[r2SCAN meta-GGA] YbH4P2 (I41/amd) (remark: 4f levels left out): direction-averaged hole mass m_h (harmonic mean) = 0.656 m_e
[PBEsol+DMFT] CsCl-type PtTi, under 16 GPa pressure: long-time d-shell moment in the paramagnet (maximum over sites) = 0.221 μB, largest instantaneous d-electron local moment = 1.609 μB, mass enhancement m*/m = 1.179
[r²SCAN+D3(BJ)] monoclinic C6H9NO4S (P21/c, No. 14): average volume per atom = 9.5 Å³ per atom [experiment: volume = 9.81 Å³/atom (223 K, diffraction)]
[HSE06+D3(BJ)] monoclinic Se3TeTiV (Cm, No. 8): net spin moment = 0.25 Bohr magnetons per atom
[OFR2] orthorhombic intermetallic CaAu5Ga2 (Immm, No. 71): electronic density of states near the Fermi level (within about 0.2 eV) = 0.381 states/eV per atom
[HSEsol] Mn2RhN (P-6m2): calculated VBM–CBM gap = 0.00 eV
[r2SCAN meta-GGA] orthorhombic Fe3GaN (iron gallium nitride) (Cmcm, No. 63): net spin moment = 1.34 Bohr magnetons per atom
[TM] monoclinic HfSe3 (hafnium selenide) (P21/m, No. 11): calculated minimum direct energy gap = 0.708 eV
[HSE06 hybrid DFT] rhombohedral CSbZr6 (R-3, No. 148): E_f = -0.51 eV atom⁻¹
[HSE06 hybrid DFT] 1T-PdSe2, +1% [1-100] uniaxial strain: electronic density of states near the Fermi level (within about 0.2 eV) = 0.294 states/eV per atom, average Fermi velocity = 5.036 10⁵ m/s, energy relative to the unstrained structure = 0.636 meV atom⁻¹, uniaxial stress (+ tensile, − compressive) = 0.931 GPa
[r2SCAN meta-GGA] monoclinic Pb3ZrTi2O9 (lead zirconium titanium oxide) (Pm, No. 6), +1.6% [001] uniaxial strain: energy relative to the unstrained structure = 1.359 meV atom⁻¹, uniaxial stress (+ tensile, − compressive) = 2.186 GPa
[HSE06 hybrid DFT] SrYF5 (P4/mmm), on the lattice of SrLaF5: calculated VBM–CBM gap = 8.06 eV
[PET-OMAD-S (machine-learned potential)] hexagonal ordered Hf0.5Zr0.5CuGa (P-6m2, No. 187), 25% unlike-species pairs, P-6m2 ordering (remark: doubtful: the cells may differ in a second way, such as a distortion that only some of them made, so their differences needn't come from the stated change): E − E(P-6m2 order, 50% unlike pairs) = -7.635 meV atom⁻¹
[DFT (PBEsol)] hexagonal RbKNaSb (rubidium potassium sodium antimonide) (P-6m2, No. 187): longitudinal sound velocity v_l (polycrystalline) = 3.017 km/s, polycrystalline shear wave velocity = 1.766 km/s, Debye temperature derived from elastic moduli = 172.6 K
[r2SCAN meta-GGA] monoclinic Hf2RuPdP2 (hafnium ruthenium palladium phosphide) (Cm, No. 8): average volume per atom = 17.6 Å³ per atom
[HSE06 hybrid DFT] melilite-type Ba2CdGe2O7, with the lattice vectors of Ba2CuGe2O7: calculated VBM–CBM gap = 4.81 eV